We ran r2SCAN+U on Cu2Fe3PdO8 (space group R-3m) and found that its bulk modulus divided by modulus of rigidity is 2.93, its vl is 6.59 km/s, its shear-wave speed cs is 3.19 km/s, its mean sound speed is 3.58 km/s, its Debye temperature is 483 K and its κph,min is 1.5 W/mK.
We ran r2SCAN on Sc₂Pt₂Zn (space group Immm, No. 71) and found that its imaginary part of the interband dielectric function at 3 eV is 9.9 and its imaginary part of the interband dielectric function at 5 eV is 9.2.
When Ag₃CuS₂ (space group I4₁/a, No. 88) is calculated with HSE06, the theoretical band gap is 1.94 eV. As measured, Ag3CuS2 (I41/amd) has an optical gap of 1.05 eV (at room temperature, by diffuse reflectance, on a powder).
When CsNaPuCl₆ (space group P3̄1c, No. 163) is calculated with r2SCAN+U, the depth of the other spin channel's band edge below the valence band maximum is 0.43 eV and the E_CBM(opposite spin) − E_CBM is 1.06 eV.
When SrAu₃Ga (space group P6₃/mmc, No. 194) is calculated with r2SCAN, the principal component of the electric field gradient at the strontium site is -3.00 ×10²¹ V/m², the strontium electric field gradient (EFG) asymmetry parameter is 0.00, the magnitude of the Sr quadrupole coupling constant is 22.2 MHz, the max. NQR freq. (Sr) is 3.69 MHz, the principal component of the electric field gradient at the gallium site is 2.80 ×10²¹ V/m² and the gallium electric field gradient (EFG) asymmetry parameter is 0.00.
We ran r2SCAN on Ni₉CuZn₂ (space group P4/mmm, No. 123) and found that its average Bader charge of Ni is -0.08 e, its average Bader charge of Cu is 0.05 e and its average Bader charge of Zn is 0.32 e.
We ran r2SCAN on FeNi₅ (space group Amm2, No. 38) and found that its volume dependence of the magnetic moment, ∂ln m/∂ln V is 0.58 and its bulk modulus under hydrostatic loading is 212 GPa.
When Sc₃CoGe₂ (space group Pnma, No. 62) is calculated with HSE06, the theoretical band gap is 0.00 eV.
When LiSi₂N₃ (space group Cmc2₁, No. 36) is calculated with r2SCAN, the average Bader charge of Li is 0.89 e, the average Bader charge of Si is 3.19 e and the average Bader charge of N is -2.42 e.
We ran r2SCAN on Ti₃V₂Ga₆ (space group Pmmn, No. 59) and found that its V/N is 15.5 Å³ per atom.
When Hf4CoAg (space group P4/mmm) is calculated with r2SCAN, the volume dependence of the magnetic moment, ∂ln m/∂ln V is 1.66 and the bulk modulus under hydrostatic loading is 124 GPa.
When Fe6CoAl (space group Cmmm) is calculated with r2SCAN, the magnetic polarization J is 2.16 T and the spin polarization at the Fermi level is -17 %.
We ran r2SCAN on SrNi₄Ga₂ (space group I4/mcm, No. 140) and found that its imaginary part of the interband dielectric function at 0.5 eV is 60, its imaginary part of the interband dielectric function at 0.75 eV is 49, its imaginary part of the interband dielectric function at 1 eV is 37, its imaginary part of the interband dielectric function at 1.25 eV is 25, its imaginary part of the interband dielectric function at 1.5 eV is 20 and its imaginary part of the interband dielectric function at 2 eV is 14.
We ran r2SCAN on Sr₃Pd₄Si₂ (space group C2/m, No. 12) and found that its V/N is 23.1 Å³ per atom.
We ran r2SCAN on LaRh₂B₂ (space group Fddd, No. 70) and found that its imaginary part of the interband dielectric function at 0.5 eV is 51, its imaginary part of the interband dielectric function at 0.75 eV is 25, its imaginary part of the interband dielectric function at 1 eV is 16, its imaginary part of the interband dielectric function at 1.25 eV is 13, its imaginary part of the interband dielectric function at 1.5 eV is 13 and its imaginary part of the interband dielectric function at 2 eV is 13.
We ran r2SCAN on Bi₂CuSbS₅ (space group Cmc2₁, No. 36) and found that its K0 is 34 GPa.
When Mn2Pt5Ga (space group Pbam) is calculated with r2SCAN, the Fermi-level DOS including spin-orbit effects is 0.35 per eV per atom.
When KPbMnBr₅ (space group C2/c, No. 15) is calculated with r2SCAN+U+rVV10, the energy above the hull (EAH) is 74 meV/atom, the density is 4.08 g/cm3 and the formation energy per atom including spin-orbit coupling is -1.270 eV atom⁻¹.
We ran r2SCAN on Y₆PtSe₃S₂ (space group C2/m, No. 12) and found that its σ_abs/V for a small spherical nanoparticle in water at λ = 400–700 nm is 31 μm²/μm³ and its σ_abs/V for a small spherical nanoparticle in water at λ = 700–1350 nm is 10 μm²/μm³.
When Ce5Zr2O12 (space group C2/m) is calculated with r2SCAN+U, the electron occupation of the 5d subshell per cerium atom is 1.2, the band center ε_5d − EF of occupied Ce states is -4.45 eV, the electron occupation of the 4f subshell per cerium atom is 1.1, the band center ε_4f − EF of occupied Ce states is -0.75 eV, the electron occupation of the 4d subshell per zirconium atom is 1.8 and the band center ε_4d − EF of occupied Zr states is -5.33 eV.
When Sc₂GaGe₂ (space group P4/mbm, No. 127) is calculated with r2SCAN, the lightness (L*) is 79, the CIE 1976 a* coordinate is 1, the CIELAB b* is -1 and the CIELAB chroma C* is 1.
We ran r2SCAN on Mg₄Ag₅ (space group P6₃/mcm, No. 193) and found that its imaginary part of the interband dielectric function at 0.5 eV is 99, its imaginary part of the interband dielectric function at 0.75 eV is 33, its imaginary part of the interband dielectric function at 1 eV is 18, its imaginary part of the interband dielectric function at 1.25 eV is 22, its imaginary part of the interband dielectric function at 1.5 eV is 15 and its imaginary part of the interband dielectric function at 2 eV is 13.
We ran r2SCAN on VMo4Ir5 (space group P4/mmm) and found that its worst-axis ρ0λ is 13.4 ×10⁻¹⁶ Ω m².
When Sc₃RhZn₃Ge₂ (space group P6̄2m, No. 189) is calculated with r2SCAN, the reflectance at 450 nm is 52 %, the reflectance at 550 nm is 41 %, the reflectance at 633 nm is 49 % and the reflectance at 650 nm is 50 %.
When Na₆VF₁₂ (space group P1̄, No. 2) is calculated with r2SCAN, the electron occupation of the 3d subshell per vanadium atom is 2.6, the barycentre of the filled part of the V 3d band referenced to the valence band edge Ev is -5.51 eV, the electron occupation of the 2p subshell per fluorine atom is 5.6 and the barycentre of the filled part of the F 2p band referenced to the valence band edge Ev is -2.40 eV.
We ran r2SCAN on Sc₃CuZn₂ (space group P4/mmm, No. 123) and found that its N_3d(EF) of Sc in states/(eV·Sc atom) is 0.96, its N_3d(EF) of Cu in states/(eV·Cu atom) is 0.10 and its N_3d(EF) of Zn in states/(eV·Zn atom) is 0.017.
When Ba₂Mg₅Ga₃ (space group Ibam, No. 72) is calculated with r2SCAN, the Fermi-level density of states is 0.61 per eV per atom.
When C12H16N2O4S (space group C2) is calculated with r2SCAN+rVV10 shifted to the HSE06 gap, the direct absorption onset at α = 1 μm⁻¹ is 5.22 eV, the theoretical absorption onset relative to the band gap is 0.18 eV, the direct absorption onset at α = 10 μm⁻¹ is 5.48 eV, the direct optical absorption coefficient α at λ = 589 nm is 0.00 per μm and the ideal solar conversion efficiency of a 0.5 micron thick PV cell without phonon-assisted absorption is 0.0 %.
When V₃NiRu₂ (space group Cmmm, No. 65) is calculated with r2SCAN, the electron occupation of the 3d subshell per vanadium atom is 3.8, the band center ε_3d − EF of occupied V states is -2.62 eV, the electron occupation of the 3d subshell per nickel atom is 8.7, the band center ε_3d − EF of occupied Ni states is -2.90 eV, the electron occupation of the 4d subshell per ruthenium atom is 7.3 and the band center ε_4d − EF of occupied Ru states is -3.51 eV.
When hexagonal CoSe is calculated with r2SCAN, the magnetic polarization J is 0.53 T and the spin polarization at the Fermi level is 6 %.
When C₁₇H₁₆AgClN₂ (space group P1̄, No. 2) is calculated with r2SCAN+rVV10, the minimum carbon–hydrogen bond distance d_min is 1.08 Å, the minimum carbon–nitrogen bond distance d_min is 1.35 Å, the closest C–C contact distance is 1.36 Å, the minimum silver–carbon bond distance d_min is 2.07 Å and the minimum silver–chlorine bond distance d_min is 2.38 Å.
We ran r2SCAN on TiVS₃ (space group R3̄, No. 148) and found that its m* of holes parallel to the (001) plane is 0.80 m0 and its effective hole mass along the crystallographic c axis is 1.4 m0.